Formula; Space group; Case; Functional; Remark; Result; lab value
Cd4HgSeTe4; Cm; -; PBEsol; "doubtful: it relaxed to a cell whose proportions differ from the given one's by over 8%; without LO-TO splitting"; highest-frequency Γ mode without LO–TO splitting 179 cm^-1; -
Au3Pd3V2; Fmmm; -; OFR2; -; "DOS within ~0.4 eV of E_F 0.948 states/eV per atom; electron spin polarization in an energy window around E_F 86.79 %; largest on-site spin moment 2.250 Bohr magnetons"; -
LaSSeTl; R3m; (11-20) slab, 4.3 Å film; HSE06; -; ionization energy 5.36 eV; -
Ca3MnO6Zn; R-3c; -; HSE06; not the ground state; "calculated widest band gap in the vicinity of the Fermi level 4.296 eV; calculated highest occupied to lowest unoccupied eigenvalue gap 4.296 eV; largest on-site spin moment 2.728 Bohr magnetons"; ordered moment = 2.43 μB (for Mn, neutron powder diffraction)
CsPbTlCl6; P312; -; HSE06; -; enthalpy of formation -1.23 eV per atom; -
As2C2MnTi3; P3m1; neutral point defect As_i, 32-atom cell, from the pure elements; MACE-MPA-0 (machine-learned potential); -; ΔE_f 3.54 eV; -
As3K3Mg2O12Zn; C2; -; HSE06; -; V/N 17.7 Å^3/atom; -
K2PdSSe; Cm; -; MACE-MPA-0+D3(BJ) (machine-learned potential); -; enthalpy of formation -0.97 eV per atom; -
Mg2CdZnO4; P3m1; -; MACE-MPA-0 (machine-learned potential); -; lowest Γ-point phonon frequency excluding acoustic modes (imaginary reported as negative) 51.47 cm^-1; -
Au2Nb2V; I4/mmm; neutral vanadium antisite on the Au site, 25-atom cell, from the pure elements; PBEsol; -; ΔE_f 1.13 eV; -
A15 IrNb3; -; point defect Sb_Ir, 25% Sb; r2SCAN; -; DOS within ~0.4 eV of E_F 0.894 states/eV per atom; -
CaScSe2; P4/nmm; -; r²SCAN+rVV10; -; enthalpy of formation -2.05 eV per atom; -
ZrTa7Al4C4; Cm; -; PBEsol; -; V/N 14.4 Å^3/atom; -
Al2Ga3NP4; Cm; (010) slab, 3.7 Å film; HSE06; -; ionization energy 6.39 eV; -
AlRu2Ti; P4/mmm; (110) slab, 8.5 Å film; r²SCAN+rVV10; -; work function φ 4.67 eV; -
AgAu2Ga2Sc; P-3m1; -; r2SCAN; -; "a 4.456 angstrom; c 6.164 angstrom; calculated density 10.75 g cm⁻³; ⟨d_NN⟩ 2.707 angstrom; shortest nearest-neighbor distance 2.575 angstrom"; -
InGeBr3; R-3; (10-11) surface, 12.2 Å film; HSEsol; -; ionization energy 5.62 eV; -
MoPd4; I4/m; neutral point defect v_Pd, 30-atom cell; r2SCAN; -; DOS within ~0.4 eV of E_F 0.752 states/eV per atom; -
Ga4Pt3Y2Zn; C222; point defect Au_Pt (4-fold site), 1 in 9; BLYP; doubtful: it includes the strain energy of another functional's geometry; substitution energy 0.84 eV; -
SSeZr; P2/m; -; HSE06+D3; -; V/N 24.6 Å^3/atom; -
CdHgSiSe4; I-4; -; HSE06; -; calculated band gap 1.97 eV; -
CNb10Si6; P-31m; neutral point defect v_Nb (site 3 of 3), 34-atom cell; rMS-RPBEl; -; DOS within ~0.4 eV of E_F 0.458 states/eV per atom; -
Co2Ga2Y; I4/mmm; -; MACE-MPA-0 (machine-learned potential); -; lowest Γ-point phonon frequency excluding acoustic modes (imaginary reported as negative) 88.96 cm^-1; -
AlInPd2; -; (110)-oriented film, about 9 Å thick, with Zn for the outermost Al; rMS-RPBEl; -; calculated band gap 0.00 eV; -